First-principles data

orthorhombic PtSc [No. 63] was studied in r2SCAN, where its cell volume per atom equals 18 Å³/atom. Experiment gives PtSc (Pm-3m) a volume of 17.45 Å³/atom (diffraction).
orthorhombic Hg2P3Br [No. 60] was studied in r2SCAN, where its mean Bader atomic volume of mercury equals 25.2 Å³, its mean Bader atomic volume of phosphorus equals 20.1 Å³ and its mean Bader atomic volume of bromine equals 33.1 Å³.